First-principles data

- CrO2 (Pnma), spins alternating (010) planes: r2SCAN (remark: doubtful: it includes the strain energy of another functional's geometry) energy relative to the ferromagnetic start 285.0 meV per Cr atom
- orthorhombic ordered CdS0.8Se0.2 (#44): r2SCAN hole mass (harmonic mean over directions) 0.361 m_e
- cubic BiTl2Rb (#225): TPSS density of states within about 0.2 eV of the Fermi level 0.176 states/eV per atom, mean Fermi velocity 5.705 10⁵ m/s
- SrCaRu2O6 (I-42m), -3% uniaxial strain along [100]: PBE lattice constant c 8.055 Å, density 5.918 g/cm³, mean distance to the nearest neighbour 2.090 Å, shortest distance from Sr to its first shell of neighbours 2.560 Å, longest distance from Sr to its first shell of neighbours 2.783 Å, mean transverse strain 0.983 %
- orthorhombic W3NbSe8 (#25): LDA (remark: doubtful) density of states within about 0.4 eV of the Fermi level 0.267 states/eV per atom
- rhombohedral PbCaF4 (#166), -1% biaxial strain in the (0001) plane: r²SCAN+rVV10 calculated smallest direct gap 5.322 eV
- Ga2NP (R3m): SevenNet-0 (machine-learned potential) volume 16.7 Å³/atom
- hexagonal WPCl (#187): revPBE density of states within about 0.2 eV of the Fermi level 0.658 states/eV per atom
- cubic SiC7 (#215): LDA Poisson's ratio (Hill average) 0.122, Vickers hardness (empirical estimate) 55.24 GPa, longitudinal speed of sound in a polycrystal 15.59 km/s, transverse speed of sound in a polycrystal 10.23 km/s, elastic Debye temperature 1773 K
- orthorhombic strontium zirconate (#62), -2% uniaxial strain along [010]: rigid-ion Morse (force field) volume 13.9 Å³/atom [measured: unstrained SrZrO3 (Pnma): volume 13.79 Å³/atom (diffraction)]
- orthorhombic Cd2CaS3 (#65): PET-OMat-S (machine-learned potential) volume 25.1 Å³/atom
- Ag4PdNiSn2 (Pm), +1% biaxial strain in the (001) plane: revTPSS density of states within about 0.2 eV of the Fermi level 0.400 states/eV per atom
- trigonal PbGe2Se3 (#164): r2SCAN lowest optical phonon at the zone centre (negative if imaginary) -90.57 cm⁻¹
- orthorhombic PtPdGeSi (#31), on the lattice of PdNiGeSi: PBE density of states within about 0.2 eV of the Fermi level 0.238 states/eV per atom
- trigonal GaIn5PAs5 (#156): MACE-MPA-0 (machine-learned potential) volume 28.3 Å³/atom
- rhombohedral Al2InScO6 (#146): revTPSS hole mass (harmonic mean over directions) 2.012 m_e